DFT results

CaScLiS3 [C2/m] was studied in DFT-PBEsol, where its volume equals 18.8 Å³ per atom.
Be2MgTe3 [Cc] was studied in PET-OMAD-S (machine-learned potential), where its volume equals 25.4 Å³ per atom.
Within HSEsol+SOC, AuCd-type IrMo (ε_biax = +2% in the (001) plane) is found to have a volume of 14.7 Å³ per atom. In the lab, unstrained IrMo (Pmma) shows a volume of 14.64 Å³/atom (diffraction).
Within DFT-PBEsol, GaCuPdIr [F-43m] is found to have a volume of 13.3 Å³ per atom.
InPt5 [P-62m] (ε_biax = +1.6% in the (0001) plane) was studied in DFT-HSE06, where its volume equals 16.0 Å³ per atom.
HgSnS2 [P3m1] was studied in DFT-HSE06, where its volume equals 30.5 Å³ per atom.
Within LAK, MoV [Fd-3m] is found to have a volume of 15.0 Å³ per atom.
Within DFT-HSE06, Sc2PBi [P63/mmc] (ε_biax = +1% in the (11-20) plane) is found to have a volume of 22.8 Å³ per atom.
Within DFT-HSE06, In2Rh [Fm-3m] is found to have a volume of 21.0 Å³ per atom.
AlInPSb [Cm] was studied in PET-OMAD-S (machine-learned potential), where its volume equals 26.9 Å³ per atom.
Within DFT-PBEsol, AgNi2Pt3 [P4/mmm] is found to have a volume of 13.8 Å³ per atom.
Within r2SCAN0, antiperovskite SnCa3O [Pm-3m] is found to have a volume of 22.3 Å³ per atom. In experiments on it, the volume is 22.59 Å³/atom (diffraction).